{"compound": "Co4CeB", "space_group": "No. 191", "system": "(20-21) slab", "method": "r2SCAN meta-GGA", "surface formation energy [J m⁻²]": 2.08}
{"compound": "Pb4Sc10C3", "space_group": "No. 139", "method": "r2SCAN meta-GGA", "crystallographic density D_x [g/cm3]": 6.43, "energy relative to competing phases [meV/atom]": 0, "energy of cohesion [eV/atom]": 5.17, "DOS(E_F) [per eV per atom]": 0.42}
{"compound": "Al9TiTb2", "space_group": "No. 123", "method": "r2SCAN meta-GGA", "atomic volume [Å³ per atom]": 17.9}
{"compound": "ThB6 (thorium hexaboride)", "space_group": "No. 221", "method": "r2SCAN meta-GGA", "magnetic moment per atom [μB per atom]": 0.00}
{"compound": "Bi2RhLa", "space_group": "No. 129", "system": "(113) slab", "method": "r²SCAN+rVV10", "surface formation energy [J m⁻²]": 0.90}
{"compound": "Hg2GeSiAs4", "space_group": "No. 82", "method": "r²SCAN+rVV10", "crystallographic density D_x [g/cm3]": 6.82, "energy relative to competing phases [meV/atom]": 47, "energy of cohesion [eV/atom]": 2.84, "DOS(E_F) [per eV per atom]": 0.00}
{"compound": "RbLaW2O8 (rubidium lanthanum tungstate)", "space_group": "No. 12", "method": "HSE06 hybrid DFT", "calculated minimum vertical gap between the valence and conduction bands [eV]": 5.24, "calculated SOC-corrected band gap [eV]": 5.16}
{"compound": "SrGeO3 (strontium metagermanate)", "space_group": "No. 2", "method": "HSE06 hybrid DFT", "calculated electronic band gap [eV]": 5.29, "lab value": "SrGeO3 (cubic perovskite, Pm-3m): band gap = 2.7 eV"}
{"compound": "Mg8CaLi4", "space_group": "No. 139", "method": "r²SCAN+rVV10", "modulus of rigidity (G) [GPa]": 16, "Young's modulus [GPa]": 40}
{"compound": "La2Ra2O5", "space_group": "No. 64", "method": "HSE06 hybrid DFT", "calculated minimum vertical gap between the valence and conduction bands [eV]": 4.65, "calculated SOC-corrected band gap [eV]": 4.40, "crystallographic density D_x [g/cm3]": 8.27, "energy relative to competing phases [meV/atom]": 69}
{"compound": "Bi4Si3O12", "space_group": "I-43d", "system": "interstitial Cl", "method": "the study of a defect (r²SCAN, against HSE06's band edges, with one trapped carrier's self-interaction removed)", "ΔH_f of the defect at E_F = E_VBM + E_g/2 in its most favorable growth limit [eV]": 1.31, "interstitial formation energy at mid-gap (elemental reference) [eV]": 0.07}
{"compound": "cubic Laves phase Ir2Y", "system": "(311) slab", "method": "r2SCAN meta-GGA", "remark": "on (311), next to Ir and Y", "E_FS(N2 dissociation, adjacent fragments, r²SCAN) [eV]": -2.57}
{"compound": "Ge3SiO8", "space_group": "No. 154", "system": "Li_i defect", "method": "the study of a defect (r²SCAN, against HSE06's band edges, with one trapped carrier's self-interaction removed)", "ΔH_f of the defect at E_F = E_VBM + E_g/2 in its most favorable growth limit [eV]": -0.69, "formation energy of interstitial Li at mid-gap, referenced to elemental Li [eV]": -3.01}
{"compound": "HgCu2GeTeSe3", "space_group": "No. 8", "method": "HSE06 hybrid DFT", "enthalpy of formation [eV/atom]": -0.32}
{"compound": "Rh7Lu", "space_group": "No. 225", "method": "r2SCAN meta-GGA", "calculated electronic band gap [eV]": 0.00}
{"compound": "Al7Cu5Th", "space_group": "No. 44", "method": "r2SCAN meta-GGA", "crystallographic density D_x [g/cm3]": 6.27, "energy relative to competing phases [meV/atom]": 7, "energy of cohesion [eV/atom]": 4.23, "DOS(E_F) [per eV per atom]": 0.22}
{"compound": "ZnCaSi", "space_group": "No. 194", "system": "(0001) slab", "method": "r2SCAN meta-GGA", "surface formation energy [J m⁻²]": 1.04}
{"compound": "YV3O9", "space_group": "C2221", "method": "r2SCAN meta-GGA", "optical dielectric constant calculated with r2SCAN": 3.84}
{"compound": "BiCdS2Cl", "space_group": "Pnma", "method": "r²SCAN+rVV10", "enthalpy of formation [eV/atom]": -0.84}
{"compound": "SiCCl3F3", "space_group": "No. 14", "method": "HSE06 hybrid DFT", "atomic volume [Å³ per atom]": 30.9, "lab value": "SiCCl3F3 (C2/m): volume = 21.24 Å³/atom (diffraction)"}
{"compound": "ZnBa3O4", "space_group": "No. 167", "method": "HSE06 hybrid DFT", "calculated electronic band gap [eV]": 3.47}
{"compound": "Ag5Mg2Li2", "space_group": "No. 2", "system": "(011) slab", "method": "r2SCAN meta-GGA", "surface formation energy [J m⁻²]": 0.84}
{"compound": "La4Se7S", "space_group": "No. 1", "method": "r²SCAN+rVV10", "atomic volume [Å³ per atom]": 25.5}
{"compound": "Ga3Ni4Y2", "space_group": "No. 64", "system": "(110) slab, no spin", "method": "r2SCAN meta-GGA", "work function φ [eV]": 3.77}
{"compound": "RhMg6", "space_group": "No. 63", "system": "compare: elements", "method": "RPBE", "volume calculated with the RPBE functional [Å³ per atom]": 21.37, "formation energy computed using the RPBE functional [eV/atom]": -0.191}
{"compound": "Sc4BiTe3", "space_group": "No. 139", "method": "r2SCAN meta-GGA", "elongation of the Wulff polyhedron": 1, "ECS flatness": 1.17, "proportion of the equilibrium particle surface occupied by the dominant facet type [%]": 63, "area-weighted mean surface energy from the Wulff construction [J m⁻²]": 0.40, "formation energy E_f of 5 nm NPs [eV/atom]": -1.071, "particle sphericity from the Wulff construction": 0.80}
{"compound": "Bi2Ca3O", "space_group": "No. 55", "method": "r²SCAN+rVV10", "crystallographic density D_x [g/cm3]": 5.81, "energy relative to competing phases [meV/atom]": 124, "energy of cohesion [eV/atom]": 4.04, "DOS(E_F) [per eV per atom]": 0.24}
{"compound": "CaAl2O4", "space_group": "P21/m", "system": "(101) surface", "method": "the study of adsorption in HSE06+D4 (starting from r²SCAN's structures)", "ΔE_F* (HSE06+D4) [eV]": 1.195}
{"compound": "ZrCO4", "space_group": "No. 141", "system": "no spin", "method": "r2SCAN meta-GGA", "atomic volume [Å³ per atom]": 9.4}
{"compound": "Ni2Se", "space_group": "No. 63", "method": "r2SCAN meta-GGA", "crystallographic density D_x [g/cm3]": 6.78, "energy relative to competing phases [meV/atom]": 50, "energy of cohesion [eV/atom]": 4.14, "DOS(E_F) [per eV per atom]": 0.68}
{"compound": "Zr4ZnO2", "space_group": "Cmcm", "method": "r2SCAN meta-GGA", "incompressibility [GPa]": 162}
{"compound": "CdAg2SiSe2S2", "space_group": "No. 7", "method": "HSE06 hybrid DFT", "calculated electronic band gap [eV]": 2.09}